Mg2InSbN4 (space group Pmn2_1) by hybrid DFT (HSE06) -> calculated E_g (direct) 2.24 eV, calculated band gap including spin-orbit coupling 2.24 eV
ordered ZnGeAs0.5P1.5 (space group C2) by hybrid DFT (HSE06) -> calculated E_g (direct) 1.94 eV, calculated band gap including spin-orbit coupling 1.76 eV
calcium selenogallate (space group Fddd) by hybrid DFT (HSE06) -> calculated E_g (direct) 3.06 eV, calculated band gap including spin-orbit coupling 2.94 eV, density 4.59 g cm⁻³, energy above the convex hull of competing phases -9 meV atom⁻¹ [experiment: density 4.68 g/cm³ (BaIn2Se4 type, directly measured density)]
Tl2ZnSnS4 (space group I-42m) by hybrid DFT (HSE06) -> calculated E_g (direct) 1.27 eV, calculated band gap including spin-orbit coupling 1.05 eV
CaNiSi2O6 (space group C2/c) by hybrid DFT (HSE06) -> calculated E_g (direct) 6.01 eV, density 3.79 g cm⁻³, energy above the convex hull of competing phases 2 meV atom⁻¹
Rb2SrNb2O7 (space group Fmm2) by hybrid DFT (HSE06) -> calculated E_g (direct) 3.82 eV
AlAsO3 (space group R-3) by hybrid DFT (HSE06) -> calculated E_g (direct) 5.73 eV
zinc-blende GeSi (space group F-43m) by hybrid DFT (HSE06) -> calculated E_g (direct) 2.50 eV, calculated band gap including spin-orbit coupling 1.04 eV, density 3.91 g cm⁻³, energy above the convex hull of competing phases 18 meV atom⁻¹ [experiment: Si0.5Ge0.5 (alloy, amorphous): optical gap 1.43 eV (film, hydrogenated a-Si,Ge:H, about 50 at.% Ge, magnetron sputtered, Tauc plot)]
metanatrolite (Na2Al2Si3O10) (space group C2) by DFT (r2SCAN) -> calculated E_g (direct) 5.34 eV
FeMoO4 (space group P-1) by hybrid DFT (HSE06) -> calculated E_g (direct) 1.92 eV, calculated band gap including spin-orbit coupling 1.89 eV
Al5O6(BO3) (space group Cmc21) by DFT (r2SCAN) -> calculated E_g (direct) 5.67 eV
Ga2AlN3 (space group Cmc2_1) by hybrid DFT (HSE06) -> calculated E_g (direct) 4.02 eV, calculated band gap including spin-orbit coupling 4.02 eV, density 5.23 g cm⁻³, energy above the convex hull of competing phases 2 meV atom⁻¹ [experiment: Ga2AlN3 (alloy, P63mc): band gap 4.09 eV (film, photoluminescence peak)]
Sc2Br3 (space group C2/m) by hybrid DFT (HSE06) -> calculated E_g (direct) 1.27 eV, calculated band gap including spin-orbit coupling 1.10 eV
CTGS (space group P321) by hybrid DFT (HSE06) -> calculated E_g (direct) 6.01 eV
GeAs4S8 (space group F-43m) by hybrid DFT (HSE06) -> calculated E_g (direct) 2.07 eV, calculated band gap including spin-orbit coupling 1.45 eV
monoclinic potassium hexachlorostannate by hybrid DFT (HSE06) -> calculated E_g (direct) 4.24 eV, calculated band gap including spin-orbit coupling 4.24 eV
kesterite Ag2ZnSiSe4 by hybrid DFT (HSE06) -> calculated E_g (direct) 2.01 eV
Sr6YGa(BO3)6 (space group R-3) by r2SCANh -> calculated E_g (direct) 6.44 eV, density 4.42 g cm⁻³, energy above the convex hull of competing phases -15 meV atom⁻¹
rhombohedral cadmium metastannate by hybrid DFT (HSE06) -> calculated E_g (direct) 2.91 eV, calculated band gap including spin-orbit coupling 2.84 eV, density 7.14 g cm⁻³, energy above the convex hull of competing phases 5 meV atom⁻¹ [experiment: band gap 3.07 eV (ilmenite); CdSnO3 (perovskite type, Pnma): density 7.615 g/cm³ (X-ray cell volume)]
Cs3Sr2H7 (space group I4/mmm) by hybrid DFT (HSE06) -> calculated E_g (direct) 3.81 eV
TiGeTe4 (space group Cmc2_1) by hybrid DFT (HSE06) -> calculated E_g (direct) 0.86 eV
InAlO3 (space group P63/mmc) by hybrid DFT (HSE06) -> calculated E_g (direct) 4.44 eV
LiCr2P5O16 (space group Pc) by r2SCAN+U -> calculated E_g (direct) 3.51 eV
InSb2S4I (space group C2/m) by hybrid DFT (HSE06) -> calculated E_g (direct) 1.46 eV, calculated band gap including spin-orbit coupling 1.27 eV